Simulation summary

Compound	Symmetry	System	Theory	Remark	Result	observed
VTcB	Cmcm	-	r²SCAN	-	V/N 10.8 Å³ per atom	-
MgNa2F4	#55	gap: HSE06, wavelength: 589, thickness: 500	r²SCAN	-	calculated Kane energy E_P of the lowest direct interband transition 0.00 eV	-
SrLa2Ga2O7	I4/mmm	-	DD-r²SCANH with spin-orbit coupling	-	calculated band gap 5.55 eV	-
half-Heusler ZnLiAs	#216	-	HSE06	-	calculated min. direct gap 1.66 eV	band gap = 1.51 eV
LiB	P63/mmc	-	r²SCAN+rVV10	-	V/N 10.8 Å³ per atom	-
SrCaO2	R-3m	-	r²SCAN+rVV10	-	formation energy from the elements -3.13 eV/atom	-
CoCl2	#14	-	GGA-PBE	-	calculated band gap 0.27 eV	CoCl2 (R-3m): optical gap = 3.35 eV (single crystal, charge-transfer absorption edge)
BaAs2	#7	-	r²SCAN	-	V/N 30.2 Å³ per atom	volume = 28.99 Å³/atom (diffraction)
Ba3AsI3	P21/m	-	r²SCAN+rVV10	-	V/N 45.8 Å³ per atom	-
Sn4SrK2	#140	-	r²SCAN	-	formation energy from the elements -0.41 eV/atom	-
ZnMg2S2Br2	#156	-	r²SCAN+rVV10	-	theoretical density 3.67 g/cm3; energy relative to competing phases 114 meV per atom; atomization energy per atom 3.44 eV/atom	-
ZrCl2	#12	-	r²SCAN+D4	-	highest magnetic moment on any atom 0.23 Bohr magnetons; magnetization 0.03 T; spin polarization ratio at the Fermi energy (absolute value) 77 %; ferromagnetic stabilization energy relative to the lowest competing magnetic order 8.2 meV per magnetic atom	-
CoNbLi2As2	#115	-	r²SCAN	-	V/N 16.4 Å³ per atom	-
Hf3Ru2Pt7	P4/mmm	-	r²SCAN	-	magnetization M 0.00 Bohr magnetons per atom	-
CoBi2O6	#136	-	r²SCAN+U	-	magnetization M 0.00 Bohr magnetons per atom	-
MoFeBa2O6	#123	-	r²SCAN	the magnetic order is undecided	magnetization M 0.40 Bohr magnetons per atom	MoFeBa2O6 (Fm-3m): saturation moment per atom = 0.36 μB (powder, SQUID magnetometry)